{"formula": "MgHgS2", "sg": "R3m", "xc": "r2SCAN+rVV10", "electron effective mass [m0]": 0.12}
{"formula": "Ge2NF", "sg": "Aem2", "xc": "rev-vdW-DF2", "electron effective mass [m0]": 0.30}
{"formula": "Sb4Se3Te3", "sg": "Pm", "case": "-2% uniaxial strain along [100]", "xc": "PBE+D3(BJ)", "remark": "doubtful: the gap is so narrow that the bands may be inverted", "electron effective mass [m0]": 0.31}
{"formula": "PdS", "sg": "P63mc", "xc": "MACE-MPA-0 (machine-learned potential)", "remark": "doubtful: it relaxed to a cell whose proportions differ from the given one's by over 8%", "V/N [Å³ per atom]": 20.7, "measured": "PdS (P42/m): volume = 17.07 Å³/atom (diffraction)"}